Computed values

We ran PBEsol on ordered Hf₀.₅Zr₀.₅O₂ (space group I4₁/a, no. 88) and found that its calculated minimum direct band gap is 4.242 eV.
When AlGaIn₂P₄ (space group R3m, no. 160) is calculated with TPSS, the calculated minimum direct band gap is 0.962 eV.
We ran B3PW91 on In2SSe2 (space group P3m1) and found that its calculated minimum direct band gap is 1.477 eV.
When chalcopyrite AgGaS2 (space group I-42d) (+3% biaxial strain in the (001) plane) is calculated with PBE, the calculated minimum direct band gap is 0.845 eV. In the lab, unstrained AgGaS2 (I-42d) shows a band gap of 2.64 eV (300 K, direct, absorption).
When BAl₅As₆ (space group Pmm2, no. 25) is calculated with PBE, the calculated minimum direct band gap is 0.889 eV.
We ran HSEsol on Cd₃Pb₃S₂Se₄ (space group P4mm, no. 99) ((110) plane strained biaxially by +1.6%) and found that its calculated minimum direct band gap is 1.332 eV.
We ran PBE on Ga2InN3 (space group I4/mmm) (remark: doubtful: the gap is so narrow that the bands may be crossed or inverted) and found that its calculated minimum direct band gap is 1.178 eV.
When CH (space group P3̄m1, no. 164) (shear strain of +1.5% between the [112̄0] and [11̄00] directions) is calculated with HSE06@PBE, the calculated minimum direct band gap is 4.792 eV.
We ran TASK on GaInO₃ (space group R3̄, no. 148) (+1.6% uniaxial deformation along [0001], cell otherwise fixed) and found that its calculated minimum direct band gap is 3.385 eV. When unstrained GaInO3 (β-Ga2O3 type, C2/m) is measured, the band gap is 3.3 eV (approximate).
We ran PBE0 on alpha-HFeO₂ (uniaxial strain ∥ [100]: +1.5%) and found that its calculated minimum direct band gap is 4.150 eV and its largest single-site spin moment (m_max) is 3.916 μ_B. Measurements on unstrained HFeO2 (Pnma) find an ordered moment of 3.8 μB (powder, for Fe, quoted from Bocquet and Kennedy).
We ran r2SCAN on KScTi2O6 (space group Amm2) and found that its calculated minimum direct band gap is 3.398 eV.
We ran HSE06@PBE on CdI2-type tin(IV) selenide and found that its calculated minimum direct band gap is 1.459 eV. In experiments on it, the smallest direct gap is 1.62 eV (CdI2 type (C6), direct transition, optical absorption).
When HfLi₈O₆ (space group R3̄, no. 148) is calculated with HSE06@PBE, the calculated minimum direct band gap is 7.202 eV.
When LiBiO₃ (lithium bismuthate) (space group R3c, no. 161) is calculated with HSE06@PBE, the calculated minimum direct band gap is 1.954 eV. In the lab, LiBiO3 (Pccn) shows an optical gap of 1.8 eV (diffuse reflectance).
When zinc-blende CdTe (space group F-43m) is calculated with HSE06@PBE, the calculated minimum direct band gap is 1.368 eV. Measurements on it find a band gap of 1.49 eV (zincblende, 298 K, direct).
When pyrophanite (manganese(II) titanate) (uniaxial strain ∥ [0001]: +2%) is calculated with PBEsol, the calculated minimum direct band gap is 1.262 eV.